Crystal & Space group & Method & Result & lab value \\
\hline
Bi12RhTa2ReO28 & P1 & HSE & calculated least direct gap 2.36 eV; calculated band gap with spin-orbit coupling 2.19 eV; density 9.06 g/cm³; energy above competing phases 31 meV/atom & - \\
CsSe$_{4}$S$_{5}$ & P-1 & HSE & calculated least direct gap 1.74 eV & - \\
Cs$_{4}$TaAsS$_{3}$ & P2$_{1}$ & HSE06+D3 & calculated least direct gap 2.81 eV; calculated band gap with spin-orbit coupling 2.76 eV; density 4.58 g/cm³; energy above competing phases 56 meV/atom & - \\
moganite (SiO$_{2}$) & - & HSE & calculated least direct gap 8.03 eV & SiO2 (P42/mnm): optical gap 8.75 eV (single crystal, 290 K, optical absorption threshold) \\